Simulation summary

Task: estimate the PBE result for FeMn$_{3}$ (#164).
Answer: maximum on-site magnetic moment 1.58 Bohr magnetons, net magnetization 0.00 T and magnitude of the spin polarization at the Fermi level 0.0 %

Q: What does r2SCAN give for D022-Ni$_{3}$Ti?
A: The magnetic moment per atom is 0.04 Bohr magnetons per atom.

Q: What does r²SCAN+rVV10 give for Al$_{3}$Na$_{3}$Sb$_{4}$ (#220)?
A: The magnetic moment per atom is 0.00 Bohr magnetons per atom.

Task: estimate the r²SCAN+U result for Ba$_{6}$Co$_{5}$NbO$_{17}$ (#111).
Answer: heat of formation -2.22 eV atom⁻¹

Task: estimate the r2SCAN result for Co$_{5}$Sc (#216).
Answer: heat of formation -0.09 eV atom⁻¹

Task: estimate the HSE06 result for magnesium fluorosilicate (#148).
Answer: computed E$_{g}$ (direct) 10.41 eV

Task: estimate the r2SCAN result for double perovskite barium indium niobate.
Answer: density 6.70 g/cm³, energy above the convex hull of competing phases -75 meV/atom and E$_{coh}$ per atom 5.90 eV atom⁻¹

Q: What does r²SCAN+U+V give for ClF$_{2}$Mo (#141) (element: Mo)?
A: The mean Hubbard parameter U from r2SCAN linear-response calculations is 4.02 eV and the mean extended Hubbard parameter V for metal–ligand pairs (r2SCAN, linear response) is 1.07 eV.

Q: What does r²SCAN+rVV10 give for LaH2Br (R-3m)?
A: The average volume per atom is 18.6 Å3/atom.

Task: estimate the r²SCAN+U+rVV10 result for BrFeO$_{4}$W (#44).
Answer: magnetic moment per atom 0.00 Bohr magnetons per atom

Task: estimate the r²SCAN+U result for nickel orthotellurate (#146).
Answer: heat of formation -1.26 eV atom⁻¹
Experiment gives it a formation enthalpy of -1265 kJ/mol (powder, 298 K, transpiration vapour pressure).

Task: estimate the r²SCAN+D4 result for zirconium dioxide (#164).
Answer: density 4.76 g/cm³ and energy above the convex hull of competing phases 302 meV/atom
Measurements on ZrO2 (phase not stated) find a density of 6000 kg/m³ (engineering ceramic).